hybrid DFT (HSE06) predicts that BaSbO3 (space group No. 148) has a calculated Eg (direct) of 2.73 eV. As measured, BaSbO3 (breathing-distorted cubic perovskite, Fm-3m) has a smallest direct gap of 2.54 eV (powder, 300 K, diffuse reflectance spectroscopy). hybrid DFT (HSE06) predicts that Ge2Sb2Se5 (space group No. 164) has a calculated Eg (direct) of 0.35 eV and a calculated E_gap with SO coupling of 0.26 eV. hybrid DFT (HSE06) predicts that ThSnO3 (space group P4/nmm) has a calculated Eg (direct) of 3.04 eV. r2SCAN+rVV10 predicts that As2O2S (space group No. 18) has a calculated Eg (direct) of 3.08 eV. hybrid DFT (HSE06) gives KBrO3 (space group R3m) a calculated Eg (direct) of 5.60 eV, a mass density of 3.10 g/cm³ and a ΔE vs. competing phases of 210 meV atom⁻¹. When KBrO3 (R3m) is measured, the density is 3.27 g/cm³ (hexagonal, 298 K). hybrid DFT (HSE06) gives BiTeI (space group No. 156) a calculated Eg (direct) of 1.60 eV. As measured, BiTeI (P-3m1) has a band gap of 0.38 eV. hybrid DFT (HSE06) gives RbMnAs (space group No. 129) a calculated Eg (direct) of 1.71 eV. hybrid DFT (HSE06) predicts that K3CuMo2O8 (space group No. 15) has a calculated Eg (direct) of 3.47 eV. hybrid DFT (HSE06) gives MgAs2O4 (space group No. 135) a calculated Eg (direct) of 4.16 eV. hybrid DFT (HSE06) gives LiNbSi2O7·3H2O (space group No. 1) a calculated Eg (direct) of 5.41 eV. hybrid DFT (HSE06) gives MnGeAs2 (space group No. 122) a calculated Eg (direct) of 1.93 eV. hybrid DFT (HSE06) predicts that Na2LiVS4 (space group No. 121) has a calculated Eg (direct) of 2.00 eV. hybrid DFT (HSE06) gives Cs2HgPdCl6 (space group No. 139) a calculated Eg (direct) of 3.05 eV, a mass density of 4.09 g/cm³ and a ΔE vs. competing phases of 13 meV atom⁻¹. hybrid DFT (HSE06) predicts that BeCdSi2As4 (space group No. 82) has a calculated Eg (direct) of 1.83 eV. optB86b-vdW gives Te3I4Br4 (space group C2/m) a calculated Eg (direct) of 0.42 eV. hybrid DFT (HSE06) gives Cu2ZrCl6 (space group No. 148) a calculated Eg (direct) of 3.14 eV. DFT (r2SCAN) predicts that LiSrSb (space group Pnma) has a calculated Eg (direct) of 1.05 eV. hybrid DFT (HSE06) gives Mg4ScPS4 (space group No. 8) a calculated Eg (direct) of 1.09 eV, a mass density of 2.79 g/cm³ and a ΔE vs. competing phases of 35 meV atom⁻¹. r2SCAN+rVV10 gives TiWS5 (space group Pmn21) a calculated Eg (direct) of 0.38 eV. hybrid DFT (HSE06) gives Te4IBr (space group No. 12) a calculated Eg (direct) of 0.73 eV. hybrid DFT (HSE06) predicts that KIrCdH6 (space group No. 160) has a calculated Eg (direct) of 4.65 eV. hybrid DFT (HSE06) gives spinel Sn3N4 (space group Fd-3m) a calculated Eg (direct) of 1.64 eV. Experiment gives it a band gap of 1.6 eV (γ, spinel, direct, approximate). hybrid DFT (HSE06) predicts that LiBr3·2H2O (space group P2/m) has a calculated Eg (direct) of 2.98 eV. hybrid DFT (HSE06) predicts that ThNF (space group No. 166) has a calculated Eg (direct) of 3.28 eV. In the lab, it shows a band gap of 3.0 eV (approximate experimental value).